Computed values

spinel Sn3N4 [Fd-3m] was studied in BLYP, where its volume equals 14.2 Å³ per atom.
Within optB88-vdW, Pb3Bi2S6 [Cmcm] is found to have a volume of 26.5 Å³ per atom. When it is measured, the volume is 25.89 Å³/atom (diffraction).
portlandite slaked lime was studied in revTPSS, Reuss's bound, as under hydrostatic pressure, where its bulk modulus equals 23 GPa. In the lab, it shows a bulk modulus of 32.2 GPa (single crystal, Brillouin scattering).
CdP4 [P21/c] (on the r2SCAN structure) was studied in HISS, where its computed band gap equals 1.27 eV. In experiments on it, the band gap is 0.91 eV.